Benchmark for CoF3 (R-3c)

### Density
| source | value | notes |
|---|---|---|
| r²SCAN+rVV10 | 4.2 g/cm³ | calculated |
| DFT (PBE) | 4.059 g/cm³ | calculated |
| r2SCAN meta-GGA | 4.01 g/cm³ | calculated |
| HSE06 hybrid DFT | 3.7 g/cm³ | calculated |
| lab | 3.88 g/cm³ | hexagonal |
| lab | 3.9 g/cm³ | - |
| lab | 3.89 g/cm³ | 293 K |

### Cohesive energy
| source | value | notes |
|---|---|---|
| r²SCAN+rVV10 | 4.09 eV/atom | calculated |
| r2SCAN meta-GGA | 4 eV/atom | calculated |
| lab | 3.77 eV per atom | heats of formation |

### Lattice constant c
| source | value | notes |
|---|---|---|
| DFT (PBE) | 13.17 Å | calculated |
| r2SCAN meta-GGA | 13.23 Å | calculated |
| lab | 13.219 Å | diffraction |
| lab | 13.22 Å | VF3 type |
| lab | 13.223 Å | 295 K, time-of-flight neutron powder diffraction |
| lab | 13.3 Å | D0_12 |

### Formation energy
| source | value | notes |
|---|---|---|
| r²SCAN+rVV10 | -2.181 eV/atom | calculated |
| r2SCAN meta-GGA | -2.158 eV/atom | calculated |
| DFT (PBE) | -1.699 eV/atom | calculated |
| HSE06 hybrid DFT | -2.249 eV/atom | calculated |
| lab | -790 kJ/mol, or -2.05 eV/atom | formation enthalpy, 298 K |
| lab | -187 kcal/mol, or -2.03 eV/atom | formation enthalpy, single crystal, 298 K |

### Lattice constant a
| source | value | notes |
|---|---|---|
| r2SCAN meta-GGA | 4.924 Å | calculated |
| DFT (PBE) | 5.075 Å | calculated |
| lab | 5.071 Å | - |

### Volume
| source | value | notes |
|---|---|---|
| PET-OMat-S (machine-learned potential) | 12.48 Å³/atom | calculated |
| r2SCAN meta-GGA | 12.01 Å³/atom | calculated |
| MACE-MPA-0 (machine-learned potential) | 13.38 Å³/atom | calculated |
| DFT (PBE) | 12.24 Å³/atom | calculated |
| HSE06 hybrid DFT | 12.99 Å³/atom | calculated |
| r²SCAN+rVV10 | 11.28 Å³/atom | calculated |
| lab | 12.09 Å³/atom | diffraction |